{"compound": "trigonal As2 Ba1 O8 Zr1", "space_group": "P-3m1", "method": "SevenNet-l3i5 (machine-learned potential)", "G_H [GPa]": 28.94, "Hill-averaged Young's modulus [GPa]": 74.14, "c11 [GPa]": 124.4, "c12 [GPa]": 70.80, "c13 [GPa]": 24.64, "c33 [GPa]": 65.99}
{"compound": "rhombohedral RbCl (rubidium chloride)", "space_group": "R3m", "method": "PET-OMAD-S (machine-learned potential)", "G_H [GPa]": 7.07, "Hill-averaged Young's modulus [GPa]": 18.43, "relative energy (rocksalt phase = 0) [meV per atom]": 25.07, "ν_H": 0.303, "longitudinal acoustic velocity (polycrystalline average) [km/s]": 2.951, "transverse wave speed c_T in a polycrystalline solid [km/s]": 1.569, "experiment": "RbCl (Fm-3m): Poisson's ratio = 0.297 (isotropic average of measured elastic constants), longitudinal speed of sound = 3.07 km/s (298 K); RbCl (cubic, Fm-3m): shear modulus = 7.5 GPa (polycrystal, 293 K), Young's modulus = 21 GPa (polycrystal, 293 K); RbCl (rock salt, Fm-3m): transverse speed of sound = 1.65 km/s (300 K, Hill average of single-crystal elastic constants, resonance)"}
{"compound": "rocksalt yttrium phosphide", "space_group": "Fm-3m", "method": "DFT (PBEsol)", "G_H [GPa]": 62.63, "Hill-averaged Young's modulus [GPa]": 152.9, "c11 [GPa]": 220.3, "c12 [GPa]": 26.96, "c44 [GPa]": 46.51, "max. Γ phonon freq. (computed cell) [1/cm]": 288.4}
{"compound": "tetragonal Ag1 Hf1 Pd1 Pt1", "space_group": "I-4m2", "method": "PET-OMAD-S (machine-learned potential)", "G_H [GPa]": 75.86, "Hill-averaged Young's modulus [GPa]": 199.9, "c11 [GPa]": 237.6, "c12 [GPa]": 144.4, "c13 [GPa]": 153.3, "c33 [GPa]": 275.9}
{"compound": "CaMg2Ni2", "space_group": "I4/mmm", "method": "MACE-MPA-0 (machine-learned potential)", "G_H [GPa]": 25.65, "Hill-averaged Young's modulus [GPa]": 66.75, "c11 [GPa]": 78.82, "c12 [GPa]": 42.08, "c13 [GPa]": 43.36, "c33 [GPa]": 89.16}
{"compound": "monoclinic Mg6 S5 Se1", "space_group": "C2/m", "method": "PET-MAD-S 1.6 (machine-learned potential)", "G_H [GPa]": 53.54, "Hill-averaged Young's modulus [GPa]": 130.5, "ν_H": 0.219, "longitudinal acoustic velocity (polycrystalline average) [km/s]": 7.113, "transverse wave speed c_T in a polycrystalline solid [km/s]": 4.266, "θ_D from the mean sound velocity [K]": 535.0}
{"compound": "Sc2AsPSe8", "space_group": "P1", "method": "rVV10", "G_H [GPa]": 15.43, "Hill-averaged Young's modulus [GPa]": 39.86, "ν_H": 0.292}
{"compound": "orthorhombic Al5 Ta3", "space_group": "Pmmm", "method": "MACE-MPA-0 (machine-learned potential)", "G_H [GPa]": 71.01, "Hill-averaged Young's modulus [GPa]": 186.5, "ν_H": 0.313, "longitudinal acoustic velocity (polycrystalline average) [km/s]": 5.494, "transverse wave speed c_T in a polycrystalline solid [km/s]": 2.864, "θ_D from the mean sound velocity [K]": 376.7}
{"compound": "tetragonal ordered In2P0.5Sb0.5Bi", "space_group": "P-4m2", "method": "DFT (PBEsol)", "G_H [GPa]": 16.74, "Hill-averaged Young's modulus [GPa]": 44.44, "c11 [GPa]": 67.43, "c12 [GPa]": 27.05, "c13 [GPa]": 34.52, "c33 [GPa]": 58.48}
{"compound": "monoclinic Al2 As1 In2 N1 P2", "space_group": "Pm", "method": "GFN1-xTB (tight binding)", "G_H [GPa]": 24.73, "Hill-averaged Young's modulus [GPa]": 66.19, "max. Γ phonon freq. (computed cell) [1/cm]": 514.0, "ΔH_mix relative to Al4NP2As (Pm) and In4NP2As (Pm) [meV per atom]": -228.7, "ν_H": 0.338, "theoretical Vickers hardness (H_v, empirical model) [GPa]": 3.735}
{"compound": "half-Heusler TaPtGa", "method": "PET-OMat-S (machine-learned potential)", "G_H [GPa]": 61.62, "Hill-averaged Young's modulus [GPa]": 164.5, "c11 [GPa]": 222.7, "c12 [GPa]": 137.9, "c44 [GPa]": 79.18, "ν_H": 0.335}
{"compound": "trigonal Cd6 S1 Se1 Te4", "space_group": "P3m1", "method": "Stillinger-Weber (force field)", "G_H [GPa]": 23.44, "Hill-averaged Young's modulus [GPa]": 60.28, "c11 [GPa]": 79.34, "c12 [GPa]": 32.24, "c13 [GPa]": 28.63, "c33 [GPa]": 84.38}
{"compound": "tetragonal Pd3 Ti4 V1", "space_group": "P4/mmm", "method": "PET-MAD-S 1.6 (machine-learned potential)", "G_H [GPa]": 33.07, "Hill-averaged Young's modulus [GPa]": 92.10, "c11 [GPa]": 156.2, "c12 [GPa]": 128.3, "c13 [GPa]": 136.5, "c33 [GPa]": 176.1}
{"compound": "orthorhombic Al2 Ru1 W1", "space_group": "Cmcm", "method": "PET-MAD-S 1.6 (machine-learned potential)", "G_H [GPa]": 38.32, "Hill-averaged Young's modulus [GPa]": 107.5, "ν_H": 0.402, "longitudinal acoustic velocity (polycrystalline average) [km/s]": 4.913, "transverse wave speed c_T in a polycrystalline solid [km/s]": 1.985, "θ_D from the mean sound velocity [K]": 274.7}
{"compound": "monoclinic Cd1 Hg5 Se2 Te4", "space_group": "C2", "method": "DFT (PBEsol)", "G_H [GPa]": 13.99, "Hill-averaged Young's modulus [GPa]": 37.99, "max. Γ phonon freq. (computed cell) [1/cm]": 168.3, "ΔH_mix relative to Hg3SeTe2 (I-4m2) and Cd3SeTe2 (I-4m2) [meV per atom]": -1.380, "ν_H": 0.358, "longitudinal acoustic velocity (polycrystalline average) [km/s]": 2.884}
{"compound": "monoclinic S1 Sb2 Se2", "space_group": "C2/m", "method": "MACE-MPA-0+D3(BJ) (machine-learned potential)", "remark": "doubtful: it relaxed to a cell whose proportions differ from the given one's by over 8%", "G_H [GPa]": 11.20, "Hill-averaged Young's modulus [GPa]": 28.61, "max. Γ phonon freq. (computed cell) [1/cm]": 257.3, "ν_H": 0.277}
{"compound": "rhombohedral Al1 In1 O3", "space_group": "R3m", "method": "DFT (PBEsol)", "G_H [GPa]": 88.61, "Hill-averaged Young's modulus [GPa]": 231.2, "c11 [GPa]": 303.2, "c12 [GPa]": 156.5, "c13 [GPa]": 132.1}
{"compound": "cubic Cu1 Mo6 Ru1", "space_group": "Pm-3", "method": "MACE-MPA-0 (machine-learned potential)", "G_H [GPa]": 82.75, "Hill-averaged Young's modulus [GPa]": 225.0, "c11 [GPa]": 428.4, "c12 [GPa]": 185.3, "c44 [GPa]": 63.69, "ν_H": 0.359}
{"compound": "monoclinic Au2 Ba4 O1 S7 Sr1", "space_group": "Cm", "method": "DFT (PBEsol)", "G_H [GPa]": 13.45, "Hill-averaged Young's modulus [GPa]": 36.51, "max. Γ phonon freq. (computed cell) [1/cm]": 471.6, "ΔH_mix relative to Ba4SrAu2O8 (I4/mmm) and Ba4SrAu2S8 (I4/mmm) [meV per atom]": 30.58, "ν_H": 0.357, "longitudinal acoustic velocity (polycrystalline average) [km/s]": 3.305}
{"compound": "orthorhombic ordered Ta0.5Nb1.5Sn", "space_group": "Amm2", "method": "PET-OMat-S (machine-learned potential)", "G_H [GPa]": 75.41, "Hill-averaged Young's modulus [GPa]": 194.0, "ν_H": 0.286, "longitudinal acoustic velocity (polycrystalline average) [km/s]": 5.027, "transverse wave speed c_T in a polycrystalline solid [km/s]": 2.751, "θ_D from the mean sound velocity [K]": 340.1}
{"compound": "tetragonal LiGaS2 (lithium thiogallate)", "space_group": "P-4m2", "method": "DFT (PBEsol)", "G_H [GPa]": 21.77, "Hill-averaged Young's modulus [GPa]": 57.15, "c11 [GPa]": 113.0, "c12 [GPa]": 15.09, "c13 [GPa]": 34.76}
{"compound": "trigonal Bi1 Cd1 F6 Rb1", "space_group": "P312", "method": "DFT (PBEsol)", "G_H [GPa]": 8.70, "Hill-averaged Young's modulus [GPa]": 23.17, "c11 [GPa]": 50.84, "c12 [GPa]": 33.59, "c13 [GPa]": 15.77}
{"compound": "trigonal Cd3 Lu2 Y1", "space_group": "P-3m1", "method": "PET-OMat-S (machine-learned potential)", "G_H [GPa]": 29.02, "Hill-averaged Young's modulus [GPa]": 74.61, "max. Γ phonon freq. (computed cell) [1/cm]": 136.1, "ΔH_mix relative to YCd (Pm-3m) and LuCd (Pm-3m) [meV per atom]": 0.835, "ν_H": 0.286, "longitudinal acoustic velocity (polycrystalline average) [km/s]": 3.375}
{"compound": "hexagonal Hf1 Mg1 Pd2", "space_group": "P6_3/mmc", "method": "PET-MAD-S 1.6 (machine-learned potential)", "G_H [GPa]": 39.54, "Hill-averaged Young's modulus [GPa]": 106.7, "c11 [GPa]": 176.2, "c12 [GPa]": 82.16, "c13 [GPa]": 86.62, "c33 [GPa]": 199.9}